CsUV3O11 (P21/c): calculated and measured properties

Volume
- experiment: 14.70 Å³/atom (diffraction)
- calculated, r2SCAN+rVV10: 14.41 Å³/atom